Computed values

r²SCAN predicts that Au3As (Pm-3m, No. 221) (remark: doubtful) has an orientationally averaged electronic relative permittivity εr,∞ of 15.54 and a mean long-wavelength refractive index of 3.942. DFT-LDA predicts that GeGa2Te4 (R-3m, No. 166) has an average DOS within approximately ±0.2 eV of the Fermi level of 0.355 states/eV per atom, a GH of 12.68 GPa, a Hill-averaged Young's modulus of 34.39 GPa, an elastic tensor component C11 of 84.09 GPa, an elastic tensor component C12 of 38.72 GPa and an elastic tensor component C13 of 26.64 GPa. GGA-PBEsol gives Mg3HgS2Te2 (P3m1, No. 156) (remark: without LO-TO splitting) a highest optical phonon frequency at Γ of 358 cm-1. r²SCAN predicts that NbLi3S4 (P-43m, No. 215) has a lowest zone-centre optic mode frequency (negative when imaginary) of 94.25 cm-1. GGA-PBEsol predicts that LiGeP (P3m1, No. 156) has an orientationally averaged electronic relative permittivity εr,∞ of 12.24 and a mean long-wavelength refractive index of 3.498. HISS gives Zn2Au5Ag (I4/mmm, No. 139) a volume of 17 Å^3/atom. r²SCAN+rVV10 gives Sn2Au2Ca (I4/mmm, No. 139) a volume of 24 Å^3/atom. r²SCAN predicts that CuAcOTe (P4/nmm, No. 129) (biaxial ε∥ = +1%, (001) plane) has a perpendicular strain ε⊥ along the (001) normal of -1.242 %. WC predicts that HfSrO3 (R-3c, No. 167) has a calculated band gap of 4.0 eV. In the lab, HfSrO3 (cubic perovskite, Pm-3m) shows a band gap of 6.1 eV. GGA-PBEsol predicts that Ba2AuSb (Fm-3m) has a GH of 18.91 GPa, a Hill-averaged Young's modulus of 48.47 GPa, an elastic tensor component C11 of 66.92 GPa, an elastic tensor component C12 of 21.99 GPa and an elastic tensor component C44 of 16.85 GPa. MACE-MPA-0+D3(BJ) (machine-learned potential) predicts that TaLa2NaS3O3 (Pc, No. 7) has a GH of 29.76 GPa, a Hill-averaged Young's modulus of 77.73 GPa, a maximum zone-centre vibrational frequency of the computational cell of 614.2 cm-1, a ν_VRH of 0.306, a longitudinal wave velocity of the polycrystalline aggregate of 4.401 km s⁻¹ and a S-wave velocity of the polycrystalline material of 2.327 km s⁻¹. r²SCAN+rVV10 predicts that CrK2O2 (P-3m1, No. 164) has a magnetic moment of 0.6 μ_B/atom. HSE predicts that Al3GaLa (Fmm2, No. 42) has a volume of 21 Å^3/atom. GGA-PBEsol predicts that Sn4GeSi3 (R3m, No. 160) (shear strain of +4.5% between the [1-100] and [0001] directions) (remark: doubtful) has an average DOS within approximately ±0.2 eV of the Fermi level of 0.227 states/eV per atom. HSE predicts that ScBi2O4F (C2/m, No. 12) has a calculated Eg^dir of 4.006 eV. GGA-PBEsol predicts that double perovskite ScBa2SbO6 (biaxial ε∥ = +1.5%, (001) plane) has a static dielectric constant ε0 of 26. When unstrained ScBa2SbO6 (tetragonal) is measured, the static permittivity is 24.3 (at 1 MHz). PBEsol+D3(BJ) gives HgAg2SiS2Se2 (C2, No. 5) (remark: doubtful: the gap is so narrow that the bands may be inverted) a hole effective mass (harmonic mean over directions) of 0.918 m_0. HSE gives Pd3TiSc2 (Cmmm, No. 65) a volume of 17 Å^3/atom. r²SCAN-L predicts that Al3Ir2Rh (P4/mmm, No. 123) (constrained to the RhNi2Al3 lattice) has an average DOS within approximately ±0.2 eV of the Fermi level of 0.194 states/eV per atom. PET-MAD-S 1.6 (machine-learned potential) gives SnZrHfSe6 (R3, No. 146) (remark: doubtful: it includes the strain energy of another functional's geometry) a heat of formation of -1.1 eV per atom. v2-sregTM gives tetragonal HfO2 (under biaxial strain of +3% in the (110) plane, other dimensions fixed) a calculated Eg^dir of 4.755 eV. Measurements on unstrained HfO2 (monoclinic, P21/c) find a smallest direct gap of 5.61 eV (powder, 300 K, diffuse reflectance). QSGW gives AsPO4 (Cmcm, No. 63) a calculated band gap of 7.1 eV. GGA-PBEsol predicts that FeBiO3 (Pm, No. 6) (remark: not the ground state) has a volume of 13 Å^3/atom. In the lab, FeBiO3 (R3c) shows a volume of 12.46 Å³/atom (298 K, diffraction). r²SCAN predicts that Ti6Se5O (P-62m) has a ρ_calc of 6.066 g/cm3, an average nearest-neighbour interatomic distance of 2.465 Å, a unit cell dimension a of 5.784 Å, a c-axis length of 6.596 Å, an average bond length from O to its 6 closest atoms of 2.390 Å and an average bond length from Se to its 6 closest atoms of 2.570 Å. r²SCAN gives AlCd2NO2 (Cmc2_1, No. 36) a heat of formation of -1.4 eV per atom. r²SCAN gives D019 MoRh3 (P63/mmc) a lowest zone-centre optic mode frequency (negative when imaginary) of 108.8 cm-1. GGA-PBEsol gives Sr3Ba3S2Se4 (C2, No. 5) (remark: without LO-TO splitting) a highest optical phonon frequency at Γ of 197 cm-1. TASK predicts that CdLi2GeBr6 (R3, No. 146) has a hole effective mass (harmonic mean over directions) of 1.832 m_0. MACE-MPA-0+D3(BJ) (machine-learned potential) predicts that ZnSn3O4 (Amm2, No. 38) (biaxial ε∥ = -1%, (001) plane) has a lowest zone-centre optic mode frequency (negative when imaginary) of 52.39 cm-1. WC predicts that RhBa4AsBrCl (P2/m, No. 10) has a heat of formation of -1.5 eV per atom. MACE-MPA-0 (machine-learned potential) gives Heusler FeCo2Si (-1.2% strain applied along the [001] axis) a volume of 11 Å^3/atom. r²SCAN gives Ta2Co (I4/mcm) (+2% biaxial strain in the (110) plane) a perpendicular strain ε⊥ along the (110) normal of -2.288 %.